Ni4GeSi3 (space group Cmc21) by PET-OMat-S (machine-learned potential) (remark: doubtful: it relaxed to a cell whose proportions differ from the given one's by over 8%) → cell volume per atom 12 Å³ per atom
Ni4In3Al3 (space group P2/m), -1.2% uniaxial strain along [100] by GGA-PBE → mean density of states in a window of roughly ±0.2 eV centred on EF 0.318 states/eV per atom, tension-positive uniaxial stress -2.187 GPa
NiMnSr3O6 (space group #15) by PBE+U → formation energy from the elements -2.4 eV/atom
face-centered cubic nickel, spins ferromagnetic by LDA → mean density of states in a window of roughly ±0.4 eV centred on EF 1.552 states/eV per atom, spin polarization P close to the Fermi level -64.81 %, maximum site-projected spin moment 0.638 μ_B [experimental value: Ni (fcc, Fm-3m): ordered moment 0.6 μB (for Ni, 0 K, neutron diffraction)]
MnI2 (space group C2/m), +1.6% uniaxial strain along [010], other dimensions held by GGA-PBE → maximum site-projected spin moment 4.230 μ_B [experimental value: unstrained MnI2 (trigonal, P-3m1): ordered moment 4.6 μB (for Mn, 1.3 K)]
MgGeN2 (space group P3m1) by GGA-PBEsol → calculated energy band gap 0.2 eV [experimental value: MgGeN2 (Pna21): band gap 4.28 eV (film, optical transmittance)]
α-quartz silica (space group #154) by GGA-PBE → energy relative to the P63/mmc phase -1.31 meV atom⁻¹
CuAlTe2 (copper aluminum ditelluride) (space group #156), -3% biaxial strain in the (0001) plane by GGA-PBEsol → lowest zone-center optical phonon frequency (negative if imaginary) 33.59 cm^-1
ordered Hf0.5Ti0.5C (space group #123) by GGA-PBEsol (remark: without LO-TO splitting) → highest Γ-point phonon frequency 653 cm^-1
anatase-type tin dioxide (space group #141) by GGA-PBE → calculated direct band gap 1.802 eV [experimental value: SnO2 (rutile, P42/mnm): band gap 3.8 eV (powder, UV-vis-NIR diffuse reflectance)]
NiLiSeTe (space group #160), at 12 GPa by PW91 → mean density of states in a window of roughly ±0.2 eV centred on EF 0.498 states/eV per atom, average band velocity magnitude at EF 4.439 10⁵ m/s
SnAuSc2 (space group #216) by r²SCAN → formation energy from the elements -0.2 eV/atom
Sn2Cu5Ag (space group #6) by LDA → formation energy from the elements 0.0 eV/atom
ordered Hf0.5Zr0.5VS4 (space group #10), +2.25% shear strain between [010] and [100] by PBE+D3(BJ) → total magnetic moment per atom 0.2 μB/atom
ZrWS4 (space group #187), +3% biaxial strain in the (0001) plane, other dimensions held by PBE+D3(BJ) → mean nearest-neighbour (NN) spacing 2.513 Å, shortest Zr–X distance (X in the first shell) 2.549 Å, longest center-to-vertex distance in the Zr coordination polyhedron 2.549 Å
MoLi4O4 (space group #87) by GGA-PBEsol → formation energy from the elements -1.9 eV/atom
YCl (yttrium monochloride), 2D form, +2.4% biaxial strain in its plane by GGA-PBEsol → vacuum work function 4.6 eV
NiTiSi2 (space group #123), +0.8% uniaxial strain along [001] by GGA-PBEsol → lattice parameter along the a axis 3.767 Å, lattice parameter c 3.529 Å, calculated density 5.395 g/cm³, mean nearest-neighbour (NN) spacing 2.581 Å, shortest Ni–X distance (X in the first shell) 2.581 Å, longest center-to-vertex distance in the Ni coordination polyhedron 2.664 Å
TiSiC2 (space group #186), on the lattice of HfSiC2 by HSEsol → calculated energy band gap 1.7 eV
Sr3ScNbO7 (space group I4mm) by PBE+rVV10L (remark: doubtful: it includes the strain energy of another functional's geometry) → formation energy from the elements -3.0 eV/atom
NiCo2Pt (space group #123) by MACE-MPA-0 (machine-learned potential) → lowest zone-center optical phonon frequency (negative if imaginary) 112.7 cm^-1
Zr2MoHfTe8, 2D form by GGA-PBE → spin polarization P close to the Fermi level 33.13 %, maximum site-projected spin moment 0.869 μ_B
TiSi3C4 (space group #115), +2.4% uniaxial strain along [001] by GFN1-xTB (tight binding) → calculated energy band gap 0.7 eV
Co2NiLa4O10 (space group #139) by PBE+U → cell volume per atom 12 Å³ per atom
VTi2HfO8 (space group #6) by r2SCAN+D3(BJ)-ATM (remark: doubtful) → hole effective mass (harmonic mean over directions) 3.213 m0
Al3P2Sb (space group Imm2) by GGA-PBE → bulk modulus B0 69 GPa
NaPSeTe (space group #156) by GGA-PBEsol → lattice parameter along the a axis 4.449 Å, lattice parameter c 7.212 Å, calculated density 3.499 g/cm³, mean nearest-neighbour (NN) spacing 2.564 Å, shortest Te–X distance (X in the first shell) 2.390 Å, longest center-to-vertex distance in the Te coordination polyhedron 2.390 Å
GaSe, sheet, -0.8% biaxial strain in its plane by GGA-PBE → electron affinity (EA) 3.8 eV
BaCdPF (space group P4/nmm), +3% biaxial strain in the (001) plane by LDA → lowest zone-center optical phonon frequency (negative if imaginary) 59.54 cm^-1
zincblende zinc sulfide (space group #216), -1.6% uniaxial strain along [001] by GGA-PBEsol → hole effective mass (harmonic mean over directions) 0.352 m0, strain energy per atom 0.952 meV atom⁻¹, tension-positive uniaxial stress -0.892 GPa [experimental value: unstrained ZnS (zincblende, F-43m): hole mass 0.59 m_e (300 K)]
TiSi2O6 (space group #21) by GGA-PBEsol → cell volume per atom 16 Å³ per atom
La2MnFeO6 (space group R-3) by GGA-PBE → lattice parameter along the a axis 5.570 Å, lattice parameter c 13.31 Å, calculated density 6.750 g/cm³, mean nearest-neighbour (NN) spacing 2.047 Å